First-principles data

We ran B1WC on Rb substituting for Sr in SrIn2SnO6 [R3] (1 in 4) and found that its calculated width of the largest electronic gap close to EF is 1.783 eV, its calculated HOMO-LUMO gap is 0.000 eV, its total magnetization of the cell is 1 Bohr magnetons and its maximum local spin moment is 0.147 Bohr magnetons.
When Si_C in AgCsC₂ [P4₂/mmc] (1/16 substitution) is calculated with hybrid DFT (HSE06), the calculated width of the largest electronic gap close to EF is 2.445 eV and the calculated HOMO-LUMO gap is 2.445 eV.
We ran hybrid DFT (HSE06) on a neutral Sr vacancy (site 2 of 2) in SrAs [P-6m2] (32-atom cell) and found that its calculated width of the largest electronic gap close to EF is 0.560 eV and its calculated HOMO-LUMO gap is 0.000 eV.
When Ti substituting for Ni in 2H-BaNiO3 [P63/mmc] (1 in 6) is calculated with evGW0@r2SCAN, the calculated width of the largest electronic gap close to EF is 3.577 eV and the calculated HOMO-LUMO gap is 3.577 eV.
When Ga_Zn in ZnCaBaS₃ [Cmcm] (1/6 substitution) is calculated with DFT (r2SCAN), the calculated width of the largest electronic gap close to EF is 1.930 eV and the calculated HOMO-LUMO gap is 0.000 eV.
When Zr₃GeO₈ [I4̄2m] is calculated with DD-RSH-CAM, the calculated width of the largest electronic gap close to EF is 6.741 eV and the calculated HOMO-LUMO gap is 6.741 eV.
When ordered Mg₀.₁₂₅Cd₀.₇₅Zn₀.₁₂₅Se [I4̄m2] is calculated with DFT (r2SCAN), the calculated width of the largest electronic gap close to EF is 1.321 eV and the calculated HOMO-LUMO gap is 1.321 eV.
When NiLiSO₄F [P1̄] is calculated with ωB97X, the calculated width of the largest electronic gap close to EF is 10.88 eV, the calculated HOMO-LUMO gap is 10.88 eV and the maximum local spin moment is 1.786 Bohr magnetons.
When neutral Zn_Hg in ordered Hg₀.₂₅Zn₀.₇₅S₀.₂₅Te₀.₇₅ [Amm2] (calculated in a cell of 32 atoms) is calculated with GW (G₀W₀@r2SCAN), the calculated width of the largest electronic gap close to EF is 0.950 eV and the calculated HOMO-LUMO gap is 0.950 eV.
When OsBa₂HO₆ [Cm] is calculated with hybrid DFT (HSE06) (remark: not the ground state; doubtful), the calculated width of the largest electronic gap close to EF is 1.368 eV.
We ran DFT (LDA) on Ga3Al3P4As2 [P3m1] and found that its calculated width of the largest electronic gap close to EF is 1.323 eV and its calculated HOMO-LUMO gap is 1.323 eV.
We ran HSE06+D3(BJ) on Te_S (site 6 of 6) in ordered Hf₀.₅Ti₀.₅S₁.₅Se₀.₅ [Cm] (1/18 substitution) and found that its calculated width of the largest electronic gap close to EF is 0.817 eV and its calculated HOMO-LUMO gap is 0.817 eV.
We ran r2SCAN+D3(BJ)-ATM+SOC on ordered Ga₀.₈₇₅Al₀.₁₂₅As [Fmm2] and found that its calculated width of the largest electronic gap close to EF is 1.052 eV and its calculated HOMO-LUMO gap is 1.052 eV.
When chalcopyrite SnZnP₂ [I4̄2d] is calculated with hybrid DFT (HSE06), the calculated width of the largest electronic gap close to EF is 1.716 eV and the calculated HOMO-LUMO gap is 1.716 eV. Experiment gives it a band gap of 1.66 eV (chalcopyrite, at Γ).
We ran DFT (LDA) on Zn₆SSe₅ [R3] and found that its calculated width of the largest electronic gap close to EF is 1.228 eV and its calculated HOMO-LUMO gap is 1.228 eV.
When P substituting for O (1-fold site) in RbInW2O8 [P-3m1] (12.5% P) is calculated with hybrid DFT (HSE06), the calculated width of the largest electronic gap close to EF is 2.546 eV, the calculated HOMO-LUMO gap is 0.000 eV, the total magnetization of the cell is 1 Bohr magnetons and the maximum local spin moment is 0.366 Bohr magnetons.
We ran DFT (PBEsol) on neutral Va_Zn (site 2 of 4) in ordered ZnS₀.₂₅Se₀.₇₅ [Cm] (calculated in a cell of 32 atoms) and found that its calculated width of the largest electronic gap close to EF is 1.420 eV and its calculated HOMO-LUMO gap is 0.000 eV.
When Se_S in ordered CdS₀.₂₅Te₀.₇₅ [Amm2] (1/4 substitution) is calculated with hybrid DFT (HSE06), the calculated width of the largest electronic gap close to EF is 1.110 eV and the calculated HOMO-LUMO gap is 1.110 eV.
When Ru_Mo (site 2 of 2) in β′-MoO₃ (1/8 substitution) is calculated with HISS, the calculated width of the largest electronic gap close to EF is 2.399 eV, the calculated HOMO-LUMO gap is 2.399 eV, the total magnetization of the cell is 2 Bohr magnetons and the maximum local spin moment is 1.063 Bohr magnetons. In the lab, undoped MoO3 (orthorhombic alpha-MoO3, Pnma) shows a band gap of 3.2 eV.
When Sr2SnO4 [P42/ncm] is calculated with DD-RSH-CAM, the calculated width of the largest electronic gap close to EF is 6.203 eV and the calculated HOMO-LUMO gap is 6.203 eV. In experiments on Sr2SnO4 (Cmce), the optical gap is 4.6 eV (roughly, at an unstated temperature, by optical absorption).
We ran hybrid DFT (HSE06) on P_N in β-TaNO (P doping level: 12.5%) and found that its calculated width of the largest electronic gap close to EF is 2.172 eV and its calculated HOMO-LUMO gap is 2.172 eV. Measurements on undoped TaNO (P21/c) find a band gap of 2.5 eV (approximate value).
We ran DFT (r2SCAN) on neutral Va_In (site 2 of 2) in ordered In₀.₆Ga₀.₄N [Imm2] (calculated in a cell of 30 atoms) and found that its calculated width of the largest electronic gap close to EF is 0.381 eV and its calculated HOMO-LUMO gap is 0.381 eV.
When Zn7S3Te4 [Imm2] is calculated with SCAN0, the calculated width of the largest electronic gap close to EF is 2.403 eV and the calculated HOMO-LUMO gap is 2.403 eV.
We ran HISS on SnPb₄S₅ [C2/m] and found that its calculated width of the largest electronic gap close to EF is 0.665 eV and its calculated HOMO-LUMO gap is 0.665 eV. Experiment gives Pb0.8Sn0.2S (alloy, Pnma) a band gap of 1.22 eV (295 K, diffuse reflectance).
When neutral Va_O (site 3 of 3) in ZnMg₅O₆ [P3̄m1] (calculated in a cell of 48 atoms) is calculated with hybrid DFT (HSE06), the calculated width of the largest electronic gap close to EF is 3.123 eV and the calculated HOMO-LUMO gap is 3.123 eV.
We ran vdW-DF2 on Cr_Zn in hexagonal ZnTe [P6₃mc] (1/18 substitution) and found that its calculated width of the largest electronic gap close to EF is 0.442 eV and its calculated HOMO-LUMO gap is 0.000 eV. In experiments on ZnTe (P63mc), the band gap is 2.3 eV (nanostructure, micro-photoluminescence of single nanowires at room temperature).
When neutral Va_O (site 1 of 3) in CoCaS₂O₈ [C2/m] (calculated in a cell of 36 atoms) is calculated with hybrid DFT (HSE06), the calculated width of the largest electronic gap close to EF is 4.488 eV, the calculated HOMO-LUMO gap is 4.488 eV, the total magnetization of the cell is 9 Bohr magnetons and the maximum local spin moment is 2.709 Bohr magnetons.
When a neutral O interstitial in NaAg2BiBr6 [R3] (30-atom cell) is calculated with SOGGA11-X, the calculated width of the largest electronic gap close to EF is 5.120 eV and the calculated HOMO-LUMO gap is 5.120 eV.
When LuRb₃F₆ [C2/m] is calculated with HISS, the calculated width of the largest electronic gap close to EF is 8.923 eV and the calculated HOMO-LUMO gap is 8.923 eV.
When GeSi₁₁ [P31m] is calculated with hybrid DFT (HSE06), the calculated width of the largest electronic gap close to EF is 1.112 eV and the calculated HOMO-LUMO gap is 1.112 eV.
We ran DFT (r2SCAN) on neutral Va_Te (site 3 of 3) in ordered Mg₀.₅Cd₀.₅Se₀.₂₅Te₀.₇₅ [R3m] (calculated in a cell of 32 atoms) and found that its calculated width of the largest electronic gap close to EF is 1.074 eV and its calculated HOMO-LUMO gap is 1.074 eV.
We ran BLYP on MnLiO₂ [Fddd] and found that its calculated width of the largest electronic gap close to EF is 0.964 eV and its calculated HOMO-LUMO gap is 0.964 eV.